- MgZn$_{3}$Po$_{4}$ (P$\bar{4}$3m): GGA-PBEsol bulk modulus 39 GPa
- Ba6MgAu (I4/mmm): GGA-PBEsol bulk modulus 14 GPa
- FePdNi3 (Cmcm): PET-OMat-S (machine-learned potential) bulk modulus 174 GPa
- IrRh$_{6}$Cd (P4/mmm), in the IrRh$_{6}$Zn lattice: r2SCAN meta-GGA bulk modulus 312 GPa
- Co$_{4}$Pt$_{5}$Cu (P4/mmm): MACE-MPA-0 (machine-learned potential) bulk modulus 225 GPa
- Pt$_{2}$IrNiSi$_{4}$ (Pm): MACE-MPA-0 (machine-learned potential) bulk modulus 190 GPa
- Hf2PtSi2 (C2/m): r2SCAN meta-GGA bulk modulus 180 GPa
- Y$_{2}$PtZn (P4/mmm), in the Y$_{2}$NiZn lattice: r2SCAN meta-GGA bulk modulus 104 GPa
- Mg$_{4}$ZnSeTe$_{4}$ (Cm): GGA-PBEsol bulk modulus 40 GPa
- AlB2-type TaB$_{2}$: GGA-PBEsol bulk modulus 320 GPa; vs experimental value: bulk modulus 336.3 GPa (AlB2-type hexagonal, powder, equation of state from high-pressure X-ray diffraction)
- MnAl$_{6}$Ge$_{2}$ (P$\bar{6}$2m): r2SCAN meta-GGA bulk modulus 95 GPa
- PdSi (P6$_{3}$/mmc), at p = 3 GPa: PET-MAD-S 1.6 (machine-learned potential) bulk modulus 159 GPa
- Cu2GaInO4 (P-3m1): GGA-PBEsol bulk modulus 145 GPa
- Co$_{3}$RhAl$_{4}$ (Im$\bar{3}$m): r2SCAN meta-GGA bulk modulus 202 GPa
- Fe$_{4}$PtPdNi$_{2}$ (Cmmm), at p = 10 GPa: PET-OMat-S (machine-learned potential) bulk modulus 355 GPa
- MgCdHg$_{2}$Se$_{4}$ (I$\bar{4}$2m): SevenNet-0 (machine-learned potential) bulk modulus 44 GPa
- LaHfBiO$_{6}$ (P312): r2SCAN meta-GGA bulk modulus 127 GPa
- IrSi$_{2}$ (Fm$\bar{3}$m): MACE-MPA-0 (machine-learned potential) bulk modulus 189 GPa
- RbCuF6 (R-3): GGA-PBEsol bulk modulus 14 GPa
- Hf$_{2}$ReRh (P4/mmm): r2SCAN meta-GGA bulk modulus 208 GPa
- Ti$_{4}$CrMoNi$_{2}$ (P4/mmm): GGA-PBEsol bulk modulus 177 GPa
- Zn2Ge2As3P (C2): MACE-MPA-0 (machine-learned potential) bulk modulus 67 GPa
- KScS$_{2}$ (P6$_{3}$/mmc): DFT-LDA bulk modulus 58 GPa
- ScAgO$_{2}$ (P6$_{3}$/mmc): GGA-PBEsol bulk modulus 137 GPa
- Ca$_{4}$As$_{2}$HBr (R$\bar{3}$m): PBEsol+D3 bulk modulus 36 GPa
- VSi$_{2}$ (I4/mmm), in the VGe$_{2}$ lattice: PET-OMat-S (machine-learned potential) bulk modulus 109 GPa; vs experimental value: unstrained VSi2 (P6222): bulk modulus 167.2 GPa (single crystal, Hill average of measured single-crystal elastic constants)
- CrCo$_{2}$Ni$_{9}$ (P4/mmm): GGA-PBEsol bulk modulus 230 GPa
- Cs2MgSnTe4 (I-42m): r2SCAN meta-GGA bulk modulus 16 GPa
- MnFe$_{4}$Pd$_{2}$Ni (P4/mmm): PET-OMat-S (machine-learned potential) bulk modulus 182 GPa
- Pt$_{3}$SSe$_{5}$ (P31m): MACE-MPA-0+D3(BJ) (machine-learned potential) (remark: doubtful: it relaxed to a cell whose proportions differ from the given one's by over 8%) bulk modulus 69 GPa
- La$_{2}$AgPtGa$_{4}$Al$_{8}$ (I4/mmm): GGA-PBEsol bulk modulus 92 GPa
- Mg3InHf4Co6 (Pm): PET-OMat-S (machine-learned potential) bulk modulus 111 GPa